First-principles data

Formula  Space group  Case  Theory  Result  measured
ReCoP  Pnma  no spin  r2SCAN  heat of formation -0.3 eV per atom  -
Cs₂ZrSe₃  Cmcm  -  PBE  net spin moment 0.0 μ_B/atom  -
Th2Ti2Sb2O3  I4/mmm  -  r2SCAN  bulk modulus K 121 GPa  -
Ca2SiB2O7  C2/c  -  r2SCAN  V/N 10 Å³/atom  Ca2SiB2O7 (P-421m): volume = 10.19 Å³/atom (diffraction)
Sr₂InTaO₆  Fm3̄m  -  HSE06  calculated Eg^dir 5.98 eV; crystal density 6.92 g/cm3; signed distance to the hull of all other phases (positive above) 39 meV per atom  Sr2InTaO6 (P21/c): band gap = 3.84 eV (powder, diffuse reflectance)
BaAu₂O₄  Fmmm  -  r2SCAN  crystal density 8.04 g/cm3; signed distance to the hull of all other phases (positive above) 98 meV per atom; cohesive energy per atom 4.01 eV per atom  -
silver iodate  R3̄  -  r2SCAN  net spin moment 0.0 μ_B/atom  -
sodium hexafluorohafnate  P6̄2m  -  r2SCAN  shear modulus 34.1 GPa; elastic modulus (E) 88 GPa  -